Calculated properties

| Compound | Space group | Case | experiment | Theory | Remark | Calculated direct gap Eg,dir [eV] |
|---|---|---|---|---|---|---|
| Ba2TiSnO6 | P4/mmm | -0.75% uniaxial strain along [100] | - | GGA-PBEsol | - | 2.069 |
| NaBiHf2O6 | Fm-3m | lattice fixed to that of NaBiTi2O6 | - | GGA-PBEsol | - | 1.574 |
| GeSi2 | Imma | - | - | HSE06 hybrid DFT | - | 1.557 |
| Sr2HfZrO6 | I4/m | +0.8% biaxial strain in the (001) plane | - | HSE06 hybrid DFT | - | 5.514 |
| ordered InGa0.5Al0.5S3 | R3 | at 4 GPa | - | GW (G0W0@PBE) | - | 1.994 |
| CaTiO2Cl2 | Pmm2 | - | - | MS2 | - | 1.960 |
| ScYAlN3 | I4mm | - | - | GGA-PBEsol | - | 0.433 |
| tetragonal PbTiO3 | P4mm | - | - | PBE0 | - | 4.615 |
| TiSn3S3Se5 | P3m1 | +1% equibiaxial strain in (0001) | - | r2SCAN meta-GGA | - | 0.543 |
| Na2SiBrI5 | I4mm | - | - | r2SCAN meta-GGA | - | 0.630 |
| HfOS | F-43m | - | - | GGA-PBEsol | - | 1.172 |
| BiSb3S3Te3 | - | sheet, +6% biaxial strain in its plane | - | HSE06 hybrid DFT | - | 1.291 |
| CdGeSb2Te5 | P3m1 | - | - | rev-vdW-DF2 | doubtful: the gap is so narrow that the bands may be crossed or inverted | 0.338 |
| Si3GeSn2 | Imm2 | - | - | GGA-PBE | doubtful: the gap is so narrow that the bands may be crossed or inverted | 0.215 |
| AgH4InO4 | P2/m | - | - | PBE+D3(BJ) | - | 0.418 |
| ordered Ga0.5Al0.5N | Pmn2_1 | - | - | r2SCAN meta-GGA | - | 3.589 |
| YTaO4 | P-4m2 | - | YTaO4 (C2/c): optical gap 5.0 eV (single crystal, absorption edge from Tauc plots of polarized transmittance) | GW (G0W0@PBE) | - | 4.165 |
| CsCaIBr2 | P4/mmm | - | - | HSE06 hybrid DFT | - | 5.476 |
| ordered GaAl0.5In0.5O3 | R3 | - | - | GLLB-SC | - | 4.951 |
| LaScO3 | P3m1 | at 4.5 GPa | LaScO3 (Pnma) at ambient pressure: band gap 6.0 eV (onset of optical conductivity) | GW (G0W0@PBE) | - | 5.692 |
| Ge5Si3 | P3m1 | - | - | SCAN | - | 0.530 |
| zincblende MgSe | - | lattice fixed to that of AgSe | unstrained MgSe (zinc blende, F-43m): band gap 4.05 eV (300 K) | GGA-PBEsol | - | 2.732 |
| zincblende CdS | - | +1% [001] uniaxial strain | unstrained CdS (cubic, F-43m): band gap 2.5 eV (direct) | PBE+D3 | - | 1.027 |
| PdTe2 | - | nanosheet, biaxially strained in plane by +1% | - | HSE06@PBE | - | 1.900 |
| Ca2SiCO6 | R32 | +2.4% biaxial strain in the (0001) plane | - | HSE06 hybrid DFT | - | 5.587 |
| Li2O | Pn-3m | - | - | GW (G0W0@PBE) | - | 4.990 |
| Mg2HgS2Se | P3m1 | - | - | HSE03 | - | 1.421 |
| ordered CaTe0.5Se0.5 | P4/nmm | - | - | HSE06 hybrid DFT | - | 2.272 |
| Ga2SeS | P3m1 | +1% uniaxial strain along [1-100] | - | HSE06@PBE | - | 1.778 |
| In2YAlN4 | Cm | - | - | GW (G0W0@PBE) | - | 1.426 |
| GeSi2N4 | Pm | +2% [010] uniaxial strain | - | GGA-PBE | - | 3.858 |
| ordered W0.5Mo0.5Se0.5S0.5Te | P3m1 | - | - | rev-vdW-DF2 | - | 0.844 |